First-principles data

MgScAlTe4 [I-4], -0.5% uniaxial deformation along [110] by DFT-PBEsol -> calculated direct gap Eg,dir 1.706 eV
Ba5N4 [Cmce] by DFT-r2SCAN -> crystallographic density Dx 6.059 g/cm³, mean nearest-neighbour distance 2.436 Å, unit cell dimension a 14.55 Å, b 6.948 Å, lattice constant c 8.056 Å, average distance from the N site to its first coordination shell 2.688 Å
NbV2Si6 [C222] by DFT-r2SCAN -> V/N 13.2 A^3/atom
MnIr2Al3 [P4/mmm], (110)-plane biaxial strain: -3.6% by rMS-RPBEl -> magnetic moment 0.26 μB/atom
CoAl2SO8 [Cmmm] by DFT-HSE06 -> max. atomic spin moment ms 0.899 μ_B
Co3Ni [Pmmn] by DFT-HSE06 -> magnetic moment 1.56 μB/atom
Ag7Ga [Fmmm] by DFT-HSE06 -> V/N 17.5 A^3/atom
ordered Cd0.2Zn0.8O [Immm], +1.5% uniaxial deformation along [010] by DFT (LDA) -> energy relative to the unstrained structure 1.376 meV atom⁻¹, uniaxial stress (+ tensile, − compressive) 2.870 GPa
Mg3PtAu2 [P4/mmm] by PET-OMAD-S (machine-learned potential) -> arithmetic mean of the Voigt and Reuss shear moduli 24.24 GPa, Hill Young's modulus EH 67.08 GPa, C11 100.6 GPa, C12 94.79 GPa, C13 91.20 GPa, C33 107.4 GPa
SiO2 [C2/m] by non-SCC DFTB (tight binding) -> V/N 7.8 A^3/atom [measured: SiO2 (P3221): volume = 12.56 Å³/atom (diffraction)]
Ag2FeGeSe4 [Pmn21] by PET-OMat-S (machine-learned potential) (remark: not the ground state) -> frequency of the lowest Γ-point optical mode (negative values denote imaginary frequencies) 29.44 cm-1
NbMoN2 [P-3m1] by DFT-r2SCAN -> near-Fermi-level density of states (DOS, window half-width ≈ 0.2 eV) 0.398 states/eV per atom, average Fermi velocity 6.058 10⁵ m/s